monoclinic NiCu₆ (100) surface [No. 12], 8.3 Å thick film / PBEsol / work function: 4.68 eV
trigonal Te [No. 154], substitutional antimony, 11.1% Sb-doped / PBE+D3(BJ) / calculated gap between filled and empty levels: 0.000 eV
MoSi2C3 [P3m1], neutral C-on-Mo antisite (site 1 of 2), 48-atom cell, from the pure elements / PET-OMat-S (machine-learned potential) / defect formation energy: 1.97 eV
Ca₂N, thin (112̄0)-oriented layer, around 9 angstroms thick, outermost calcium swapped out for barium / PBEsol / work function: 2.04 eV
rhombohedral InGaNAs [No. 160], neutral arsenic antisite on the gallium site, 28-atom supercell, referenced to the pure elements / PBE / defect formation energy: 1.79 eV
AlBN2 [Cm], neutral B vacancy (site 1 of 3), 36-atom cell / LDA (remark: doubtful: the moment doesn't fit the electron count, so bands are partly filled on this k-mesh) / net spin moment of the cell: 1.705 μB / largest spin moment on one atom: 0.572 μB
zinc-blende GaSb (110) surface [No. 216], 8.8 Å thick film / SCAN / calculated smallest direct gap: 0.888 eV; vs experiment: bulk GaSb (zincblende, F-43m): band gap = 0.7 eV (300 K)
CaCu5-type LaNi₅ / PBEsol / density of states within about 0.4 eV of the Fermi level: 1.079 states/eV per atom / spin polarisation near the Fermi level: -27.72 % / largest spin moment on one atom: 0.316 μB
Bi₄TeS₅, atomically thin sheet / PBEsol / hole mass (harmonic mean over directions): 0.905 m_e / energy of mixing from Bi2Te3 and Bi2S3 as such sheets: 54.84 meV/atom
monoclinic W₆Mo [No. 12] / PET-MAD-S 1.6 (machine-learned potential) / lowest optical phonon at the zone centre (negative if imaginary): 88.33 cm⁻¹
tetragonal TlInTe2 [I4/mcm] / PBE / bulk modulus: 19 GPa; vs experiment: bulk modulus = 19.4 GPa (tetragonal TlSe-type (B37), powder, high-pressure synchrotron XRD)
hexagonal HfN (101̄0) surface [No. 194], 5.5 Å thick film / r2SCAN (remark: doubtful: it includes the strain energy of another functional's geometry) / surface energy: 2.13 J/m2